{"compound": "Bi2SiO5", "space_group": "Cmc21", "system": "-3% uniaxial strain along [100], other dimensions held", "method": "DFT-PBEsol", "theoretical band gap [eV]": 2.49}
{"compound": "1T-TiSe2", "space_group": "P-3m1", "system": "+3% shear strain between [1-100] and [0001]", "method": "HSE06+D3(BJ)", "theoretical band gap [eV]": 0.00, "expt.": "unstrained TiSe2 (1T, normal state (1x1x1), P-3m1): band gap = 0.08 eV (300 K, ARPES)"}
{"compound": "YPd2In", "space_group": "Fm-3m", "method": "DFT-PBEsol", "theoretical band gap [eV]": 0.00}
{"compound": "MgZnSe2", "space_group": "R3m", "system": "-3.6% biaxial strain in the (0001) plane", "method": "RS-DDH", "theoretical band gap [eV]": 2.95}
{"compound": "Ta3ZrVN5", "space_group": "P3m1", "system": "on the lattice of Ta3NbVN5", "method": "HISS", "theoretical band gap [eV]": 0.00}
{"compound": "GeTi2SiSb2", "space_group": "P-4m2", "method": "DFT-HSE06", "theoretical band gap [eV]": 0.00}
{"compound": "NbCoGa2", "space_group": "P4/mmm", "system": "-3% uniaxial strain along [100], other dimensions held", "method": "DFT-r2SCAN", "theoretical band gap [eV]": 0.00}
{"compound": "PtZn2Cu", "space_group": "Cmmm", "method": "HISS", "theoretical band gap [eV]": 0.00}
{"compound": "Ga2TeS", "space_group": "C2/m", "method": "HSE06+D3", "theoretical band gap [eV]": 1.41}
{"compound": "BeZnSeTe", "space_group": "P3m1", "system": "at 0.5 GPa", "method": "DFT-HSE06", "theoretical band gap [eV]": 2.33}
{"compound": "PbCdSn2Te4", "space_group": "P2/m", "method": "WC", "theoretical band gap [eV]": 0.00}
{"compound": "NbMnFeSn", "space_group": "F-43m", "method": "DFT (LDA)", "theoretical band gap [eV]": 0.00}
{"compound": "In4TeS3", "space_group": "Pm", "method": "DFT-HSE06", "theoretical band gap [eV]": 1.07}
{"compound": "Pb2HfNbO6", "space_group": "R3m", "method": "HSE03", "remark": "doubtful: a missing or small moment may come from starting with too little spin, or none", "theoretical band gap [eV]": 0.00}
{"compound": "Sn4STe3", "space_group": "R-3m", "system": "+1% uniaxial strain along [11-20]", "method": "r²SCAN0+SOC", "remark": "doubtful: the cells may be in different spin or electronic states, so their differences needn't come from the stated change", "theoretical band gap [eV]": 0.44}
{"compound": "HfVNi2Ge4", "space_group": "P4mm", "method": "r²SCAN+rVV10", "theoretical band gap [eV]": 0.00}
{"compound": "Ba2HfS2Te2", "space_group": "I4/mmm", "method": "DFT-PBEsol", "theoretical band gap [eV]": 0.00}
{"compound": "BaSr2Ca2Mg", "space_group": "I-4m2", "method": "r²SCAN+SOC", "theoretical band gap [eV]": 0.00}
{"compound": "Ba5V4O15", "space_group": "P-3m1", "method": "DFT-r2SCAN", "theoretical band gap [eV]": 1.69}
{"compound": "La3SbBi2", "space_group": "Immm", "method": "v2-sregTM", "theoretical band gap [eV]": 0.00}
{"compound": "Ga2O3", "space_group": "P6_3/mmc", "method": "r²SCAN0", "theoretical band gap [eV]": 5.10, "expt.": "Ga2O3 (C2/m): band gap = 4.9 eV (bulk)"}
{"compound": "K2PtS2", "space_group": "Cmc2_1", "method": "GW (G0W0@HSE06)", "theoretical band gap [eV]": 3.17}
{"compound": "AlB4P5", "space_group": "R3m", "method": "HISS", "remark": "doubtful", "theoretical band gap [eV]": 0.67}
{"compound": "RbMg4SbBi2", "space_group": "P4/mmm", "system": "on the lattice of CsMg4SbBi2", "method": "HLE17", "theoretical band gap [eV]": 1.25}
{"compound": "Ba3SrHf2SeS7", "space_group": "P1", "method": "DFT-HSE06", "theoretical band gap [eV]": 3.74}
{"compound": "Bi2STeCl2", "space_group": "P3m1", "system": "+1% uniaxial strain along [0001]", "method": "r²SCAN+D3(BJ)", "theoretical band gap [eV]": 1.28}
{"compound": "FeAl", "space_group": "Imma", "system": "+3% biaxial strain in the (001) plane, other dimensions held", "method": "WC", "theoretical band gap [eV]": 0.00, "expt.": "unstrained FeAl (Pm-3m): band gap = 0 eV (metallic, no gap)"}
{"compound": "Cd3Zn3S2Te4", "space_group": "Cm", "system": "+0.5% biaxial strain in the (001) plane", "method": "LC-ωPBE", "theoretical band gap [eV]": 5.92}
{"compound": "La2Fe2Al2C", "space_group": "C2/m", "system": "+1.6% biaxial strain in the (001) plane, other dimensions held", "method": "optB88-vdW", "theoretical band gap [eV]": 0.00}
{"compound": "Hf2RuN3", "space_group": "Immm", "method": "HISS", "theoretical band gap [eV]": 0.00}
{"compound": "KCa2InCl6", "space_group": "R3", "method": "DD-r²SCANH", "theoretical band gap [eV]": 6.13}
{"compound": "NaLiTe", "space_group": "F-43m", "method": "HSE12s", "theoretical band gap [eV]": 3.30}